Computed values

Task: estimate the DFT (PBE) result for CeOTe (space group P3m1) (biaxially strained by -1.6% in the (11-20) plane).
Answer: unit cell dimension a 3.822 Å, unit-cell parameter c 17.50 Å, mass per unit volume 6.296 g cm⁻³, mean NN distance 2.632 Å, minimum first-shell distance around O 2.256 Å and longest O bond length in the first coordination shell 2.396 Å

Task: estimate the DFT (PBEsol) result for Ni₃PdGe₄ (space group Pm).
Answer: unit cell dimension a 5.459 Å, lattice constant b 3.446 Å, unit-cell parameter c 5.867 Å, mass per unit volume 8.622 g cm⁻³, mean NN distance 2.363 Å and β (conventional cell) 90.25 °

Q: What does DFT (PBE) give for SrZrFe4 (space group F-43m) (at 12 GPa)?
A: The unit cell dimension a is 7.037 Å, the mass per unit volume is 7.667 g cm⁻³, the mean NN distance is 2.623 Å, the minimum first-shell distance around Sr is 2.919 Å, the longest Sr bond length in the first coordination shell is 3.047 Å and the relative volume change is -10.80 %.

Q: What does DFT (PBE) give for Ga₃Ag₃Ca₂ (space group Pm) (biaxially strained by +3% in the (010) plane)?
A: The unit cell dimension a is 6.117 Å, the lattice constant b is 4.381 Å, the unit-cell parameter c is 7.318 Å, the mass per unit volume is 5.706 g cm⁻³, the mean NN distance is 2.884 Å and the minimum first-shell distance around Ca is 3.190 Å.

Q: What does DFT (PBE) give for Li2BiSbO6 (space group P4/m)?
A: The unit cell dimension a is 5.539 Å, the unit-cell parameter c is 4.059 Å, the mass per unit volume is 5.875 g cm⁻³, the mean NN distance is 2.091 Å, the minimum first-shell distance around Li is 2.406 Å and the longest Li bond length in the first coordination shell is 2.406 Å.

Q: What does PBE+U give for MnGaAlO4 (space group Imma)?
A: The unit cell dimension a is 5.851 Å, the lattice constant b is 6.067 Å and the unit-cell parameter c is 8.414 Å.

Q: What does DFT (PBEsol) give for NbZr₂HfO₈ (space group Pmm2) (biaxially strained by +1% in the (001) plane)?
A: The unit cell dimension a is 3.600 Å, the lattice constant b is 3.600 Å, the unit-cell parameter c is 10.17 Å, the mass per unit volume is 7.331 g cm⁻³, the mean NN distance is 2.072 Å and the minimum first-shell distance around Hf is 2.071 Å.

Q: What does PBE+D3(BJ) give for BiSbSeTe2 (space group R3m) (+2.4% biaxial strain in the (0001) plane)?
A: The unit cell dimension a is 4.346 Å, the unit-cell parameter c is 28.72 Å, the mass per unit volume is 7.052 g cm⁻³, the mean NN distance is 3.040 Å, the minimum first-shell distance around Sb is 3.016 Å and the longest Sb bond length in the first coordination shell is 3.035 Å.

Q: What does PBE+U give for Ir₂EuB₂ (space group Fddd)?
A: The unit cell dimension a is 6.093 Å, the lattice constant b is 9.416 Å and the unit-cell parameter c is 10.73 Å.
Measurements on Ir2EuB2 (Fddd) find a = 6.014, b = 9.343, c = 10.672 Å (diffraction, on the paper's own axes).

Task: estimate the PBE+D3(BJ) result for Mo₂Se₃Te (space group P3m1) (P3m1 ordered phase, 6% dissimilar pairs).
Answer: unit cell dimension a 3.331 Å, unit-cell parameter c 12.96 Å, mass per unit volume 7.417 g cm⁻³ and mean NN distance 2.562 Å

Task: estimate the DFT (PBEsol) result for Ga₅InN₆ (space group P3m1).
Answer: unit cell dimension a 3.236 Å, unit-cell parameter c 15.90 Å, mass per unit volume 6.305 g cm⁻³ and mean NN distance 1.958 Å

Q: What does DFT (PBEsol) give for GeTaCSn (space group P3m1) (at 12 GPa)?
A: The unit cell dimension a is 3.161 Å, the unit-cell parameter c is 15.44 Å, the mass per unit volume is 9.552 g cm⁻³, the mean NN distance is 2.249 Å, the minimum first-shell distance around C is 1.996 Å and the longest C bond length in the first coordination shell is 2.149 Å.

Q: What does DFT (PBEsol) give for Sn3C2Ge (space group I-4m2) (+1% uniaxial strain along [110])?
A: The unit cell dimension a is 3.810 Å, the unit-cell parameter c is 16.17 Å, the mass per unit volume is 6.408 g cm⁻³, the mean NN distance is 2.289 Å, the minimum first-shell distance around C is 2.230 Å and the longest C bond length in the first coordination shell is 2.252 Å.

Q: What does DFT (PBEsol) give for Ag₂Ge₂O₃ (space group R-3m) (under an applied pressure of 3 GPa)?
A: The unit cell dimension a is 5.519 Å, the unit-cell parameter c is 10.95 Å, the mass per unit volume is 7.054 g cm⁻³, the mean NN distance is 2.068 Å, the minimum first-shell distance around Ag is 2.422 Å and the longest Ag bond length in the first coordination shell is 2.760 Å.

Task: estimate the DFT (PBE) result for GeSi₅C₅Sn (space group R3) (biaxially strained by +1% in the (0001) plane).
Answer: unit cell dimension a 5.786 Å, unit-cell parameter c 16.28 Å, mass per unit volume 4.135 g cm⁻³, mean NN distance 1.971 Å, minimum first-shell distance around Sn 2.223 Å and longest Sn bond length in the first coordination shell 2.281 Å

Q: What does DFT-LDA give for BiAlCr₂ (space group P2₁)?
A: The unit cell dimension a is 4.921 Å, the lattice constant b is 5.055 Å, the unit-cell parameter c is 4.950 Å, the mass per unit volume is 9.169 g cm⁻³, the mean NN distance is 2.525 Å and the β (conventional cell) is 90.80 °.